First-principles data

Within PBEsol, Fe3Ge (Fm-3m) (-2.4% uniaxial strain along [111]) is found to have a density of states within about 0.2 eV of the Fermi level of 0.767 states/eV per atom, a mean Fermi velocity of 2.610 10⁵ m/s, a spin polarisation near the Fermi level of -16.36 %, a largest spin moment on one atom of 2.544 μB, an energy relative to the unstrained cell of 8.004 meV/atom and a uniaxial stress, positive in tension of -9.947 GPa. As measured, unstrained Fe3Ge (Pm-3m) has an ordered moment of 2.2 μB (for Fe, by magnetisation measurements). Within LDA, Mg4NiRh (P2/m) is found to have a volume of 16 Å³/atom. Within vdW-DF3-opt2, YBiV2O8 (#119) is found to have a volume of 14 Å³/atom. Within PET-MAD-S 1.6 (machine-learned potential), B2AsP (#156) (m/n superlattice, m = 1, n = 1) is found to have a volume of 13 Å³/atom. Within r2SCAN, InAlSe3 (#9) is found to have a computed band gap of 1.6 eV. Within r2SCAN, NaYRuH6 (#216) ((111) biaxial strain, ε = -0.8%) is found to have a lattice constant a of 6.968 Å, a density of 4.300 g/cm³, a mean distance to the nearest neighbour of 1.863 Å, a shortest distance from Na to its first shell of neighbours of 2.454 Å, a longest distance from Na to its first shell of neighbours of 2.476 Å and a strain normal to the (111) plane of 0.480 %. Bi2GaO4F (C2/m) was studied in PBEsol, where its formation energy equals -1.6 eV/atom. Within LDA, PbGe9Si2 (#156) is found to have a volume of 23 Å³/atom. Within vdW-DF-C09, PtNiGe2Si2 (#166) (remark: doubtful: it includes the strain energy of another functional's geometry) is found to have a formation energy of -0.3 eV/atom. Ga4TeSeS2 (Cm) (+1% biaxial strain in the (100) plane) was studied in PET-OMAD-S+D3(BJ) (machine-learned potential), where its energy relative to the unstrained cell equals 1.634 meV/atom and its mean in-plane stress, positive in tension equals 1.106 GPa. SiN2 (#205) ([110] axis strained uniaxially by +0.5%) was studied in LDA, where its computed band gap equals 5.1 eV. Cr3Ge (#221) was studied in r2SCAN (remark: doubtful), where its lowest optical phonon at the zone centre (negative if imaginary) equals 57.80 cm⁻¹. HfGeAs (P4/nmm) was studied in r2SCAN, where its resistivity from phonons at 300 K (in the basal plane) equals 14.83 μΩ cm, its resistivity from phonons at 300 K (along c) equals 81.33 μΩ cm, its electron-phonon coupling constant λ equals 0.533 and its electrons' mean free path at 300 K equals 8.443 nm. SrCuYS3 (#63) (keeping the SrCuBiS3 lattice) was studied in r2SCAN, where its computed smallest direct gap equals 1.737 eV. Within HISS, In4GaPAs4 (Imm2) (-0.8% uniaxial strain along [010]) is found to have a volume of 26 Å³/atom. CaAgSiGe2 (I4mm) was studied in PET-OMat-S (machine-learned potential), where its elastic constant C11 equals 58.80 GPa, its elastic constant C12 equals 79.63 GPa, its elastic constant C13 equals 55.00 GPa, its elastic constant C33 equals 94.77 GPa and its elastic constant C44 equals 21.19 GPa. CsKAgF5 (#47) was studied in LDA (remark: doubtful: the cell and its end members may not have kept one structure), where its energy of mixing from Cs2AgF5 and K2AgF5 in the P4/mmm structure equals -1.859 meV/atom. Within r2SCAN, delafossite AgInO2 (R-3m) (-1% uniaxial strain along [11-20]) is found to have an energy relative to the unstrained cell of 0.659 meV/atom and a uniaxial stress, positive in tension of -1.442 GPa. Within PBEsol+SOC, HfTiSn2 (P4/mmm) is found to have a density of states within about 0.2 eV of the Fermi level of 0.562 states/eV per atom and a mean Fermi velocity of 4.183 10⁵ m/s. BaLaF5 (#15) was studied in HSE06, where its formation energy equals -4.2 eV/atom. Within PBEsol, YInGaAlN4 (Pm) is found to have a transverse speed of sound in a polycrystal of 3.115 km/s and an elastic Debye temperature of 437.8 K. Within AM05, TaIr3Al2 (P4/mmm) is found to have a density of states within about 0.4 eV of the Fermi level of 0.294 states/eV per atom. Within PBEsol+D3(BJ), InGaNBi (#6) (remark: doubtful: it includes the strain energy of another functional's geometry) is found to have a formation energy of 0.0 eV/atom. Within PBEsol, KNa2P (#225) is found to have an elastic constant C44 of 16.81 GPa, a Poisson's ratio (Hill average) of 0.252, a longitudinal speed of sound in a polycrystal of 4.632 km/s, a transverse speed of sound in a polycrystal of 2.669 km/s and an elastic Debye temperature of 310.1 K.